DFT results

## CSe2 [P4_2/mnm], under a pressure of 0.5 GPa, starting symmetry P42/mnm
HSE06+D3 results
computed band gap: 2.97 eV

## Na2ScSbS4 [P2/m]
WC results
computed band gap: 1.33 eV

## Cu6Sn [R-3m], under biaxial strain of +2.25% in the (10-10) plane, other dimensions fixed
HSE06 results
computed band gap: 0.00 eV

## CuGa4AlTe8 [P-42m]
B3LYP results
computed band gap: 1.21 eV

## Tl2O, sheet
HSE06 results
computed band gap: 1.47 eV

## Pb4Cd2TeSSe4 [C2], -1.6% (100) biaxial strain
HSE06 results
computed band gap: 0.64 eV

## In2TaNbO8 [P2], +1.2% (010) biaxial strain
HSE06@PBE results
computed band gap: 5.17 eV

## Nb2W4C3N3 [P3m1]
HSE06 results
computed band gap: 0.00 eV

## Nb4MoGa [P4/mcc]
WC results
computed band gap: 0.00 eV

## V11Co [Immm], under uniaxial strain of -2.4% in the [001] direction
HSE06 results
computed band gap: 0.00 eV

## Zr3S2Se2Te2 [P-3m1], -1% biaxial strain in the (0001) plane
HSE06+D3(BJ) results
computed band gap: 0.00 eV

## InSeCl7 [P1]
HSE06+D3(BJ) results
computed band gap: 4.09 eV

## Ni12AlP3 [P4/mmm], +1.6% (100) biaxial strain
optB88-vdW results
computed band gap: 0.00 eV

## KV2S2O [P4/mmm], +0.8% (001) biaxial strain
HSE03 results
computed band gap: 0.00 eV

## PbSn2S3 [P-3m1], keeping the PbSn2Se3 lattice
GW (G0W0@HSE06) results
computed band gap: 0.57 eV

## Na2PbI4 [Imma], Imma ordered phase, 62% dissimilar pairs
HSE06 results
computed band gap: 2.04 eV

## Lu3CuO6 [P-1], uniaxially strained by +3% along [010], zero transverse strain
WC results
computed band gap: 0.43 eV

## Zr2CdAl [P4/mmm], keeping the Zr2ZnAl lattice
HSE06 results
computed band gap: 0.00 eV

## 1T-VS2 [P-3m1], at 3 GPa
PBEsol+DMFT results
computed band gap: 0.00 eV

## BaLiBi [P63/mmc], +3.6% shear strain between [0001] and [1-100]
QSGW results
computed band gap: 1.11 eV

## Hf3Ti2Se7Te3 [P3m1], keeping the Hf3Zr2Se7Te3 lattice
SCAN+rVV10 results
computed band gap: 0.00 eV

## P [R-3m]
DD-r²SCANH results
computed band gap: 4.56 eV
observed: P (orthorhombic black phosphorus (A17), Cmce): band gap 0.28 eV (optical spectroscopy)

## TiPt3S3Te4Se [Cm], under biaxial strain of +2.4% in the (100) plane, other dimensions fixed
LDA results
computed band gap: 0.00 eV

## CdI2, 2D sheet
HSE06 results
computed band gap: 3.48 eV